Simulation summary

Crystal & Space group & Case & Functional & Remark & Result & experimental value \\
\hline
Cd2OSe & P4/nmm & - & hybrid DFT (HSE06) & - & average volume per atom 19.0 Å³/atom & - \\
Ti$_{4}$MoGeSi$_{2}$ & Imm2 & -2.4% (001) biaxial strain & HISS & - & computed E$_{g}$ 0.00 eV & - \\
Sb$_{2}$Se$_{2}$Te & R$\bar{3}$m & -2% strain applied along the [0001] axis & rVV10 & - & average volume per atom 29.8 Å³/atom & unstrained Sb2Se2Te (R3m): volume = 28.79 Å³/atom (diffraction) \\
YScSe & P4/nmm & +0.8% biaxial strain in the (001) plane & DFT (PBEsol) & - & average volume per atom 21.3 Å³/atom & - \\
K2NiF4-type calcium orthogermanate & - & +0.75% (001) biaxial strain & hybrid DFT (HSE06) & - & electron effective mass m* 0.41 m_0 & - \\
B$_{7}$N$_{3}$P$_{3}$As & Imm2 & - & GFN1-xTB (tight binding) & - & computed E$_{g}$ 1.90 eV & - \\
IrTl$_{2}$AsO$_{8}$ & Cmmm & - & SCAN+rVV10 & - & average volume per atom 12.2 Å³/atom & - \\
Mo3Rh & Pm-3n & - & DFT (PBEsol) & - & Poisson's ratio (Hill) 0.336; aggregate compressional wave velocity V$_{P}$ 6.278 km/s; S-wave velocity of the polycrystalline material 3.124 km/s; θ$_{D}$^el 423.4 K & - \\
Ga$_{6}$AlN$_{3}$As$_{4}$ & Imm2 & sheared by +3.38% between the [010] and [001] axes & N12 & - & computed E$_{g}$ 0.00 eV & - \\
UCuSn & P6$_{3}$/mmc & +3% (0001) biaxial strain & hybrid DFT (HSE06) & - & net spin moment 0.96 Bohr magnetons per atom & - \\
Ba$_{3}$Mn$_{2}$FeO$_{9}$ & P3m1 & -1.5% (0001) biaxial strain & DFT (PBEsol) & - & N(E) within ~0.4 eV of E$_{F}$ 0.390 states/eV per atom; near-E$_{F}$ spin polarization 34.27 %; highest spin magnetic moment among all atomic sites 2.891 μB; strain energy E$_{s}$ 6.097 meV per atom; mean in-plane stress (negative in compression) -5.498 GPa & - \\
Ga$_{4}$Al$_{3}$N$_{4}$As$_{3}$ & Imm2 & - & hybrid DFT (HSE06) & - & N(E) within ~0.4 eV of E$_{F}$ 0.056 states/eV per atom & - \\
Y2Ag & P-62m & at 1 GPa & DFT (PBEsol) & - & average volume per atom 25.9 Å³/atom & - \\
Mg2SnGeP4 & I-4 & - & MACE-MPA-0 (machine-learned potential) & without LO-TO splitting & maximum zone-center phonon frequency (no LO-TO splitting) 345 cm⁻¹ & - \\
MnFeSi2 & Fm-3m & - & OFR2 & - & N(E) within ~0.2 eV of E$_{F}$ 0.762 states/eV per atom; average band velocity magnitude at E$_{F}$ 3.274 10⁵ m/s & - \\
MgTi$_{2}$C & R$\bar{3}$m & - & PET-OMat-S (machine-learned potential) & - & formation energy per atom -0.51 eV/atom & - \\
C$_{2}$H$_{6}$S$_{2}$ & P2$_{1}$2$_{1}$2$_{1}$ & sheared by +3% between the [100] and [010] axes & HISS & - & computed lowest direct bandgap 6.080 eV; directional harmonic mean hole mass ⟨1/m$_{h}$*⟩⁻¹ 3.288 m_0 & - \\
WCr$_{2}$PtC & P4/mmm & +0.5% (001) biaxial strain & PBEsol+DMFT & - & computed E$_{g}$ 0.00 eV & - \\
carbon disulfide & P4$_{2}$/mnm & - & r²SCAN+D3(BJ) & doubtful & directional harmonic mean hole mass ⟨1/m$_{h}$*⟩⁻¹ 0.984 m_0 & - \\
Sc$_{4}$MoIr$_{3}$ & I4/mmm & - & DFT (PBEsol) & - & elastic stiffness coefficient c$_{33}$ 234.9 GPa; elastic stiffness coefficient c$_{44}$ 71.88 GPa; Poisson's ratio (Hill) 0.327; aggregate compressional wave velocity V$_{P}$ 4.774 km/s; S-wave velocity of the polycrystalline material 2.421 km/s; θ$_{D}$^el 317.7 K & - \\
TaV$_{2}$Ni$_{6}$Hg$_{3}$ & Cmmm & - & HISS+SOC & - & N(E) within ~0.4 eV of E$_{F}$ 0.409 states/eV per atom & - \\
Sc$_{2}$NiInO$_{6}$ & R3 & - & LDA+U & - & highest spin magnetic moment among all atomic sites 2.132 μB & - \\
InSb$_{3}$S$_{2}$Se$_{2}$Te$_{2}$ & Cm & - & r²SCAN+D3(BJ) & - & average nearest-neighbor distance at the 6-coordinate In site 2.780 Å & - \\
C$_{14}$H$_{8}$S$_{2}$ & P2$_{1}$/c & - & HSE06+D3 & - & unit-cell parameter a 11.75 Å; b 5.927 Å; lattice parameter c 8.040 Å; volumetric mass density 1.485 g/cm^3; average nearest-neighbour interatomic distance 1.212 Å; interaxial angle β in the conventional cell 106.3 ° & a = 11.809, b = 5.854, c = 7.96 Å (single crystal, 123 K, single-crystal X-ray diffraction, on the paper's own axes) \\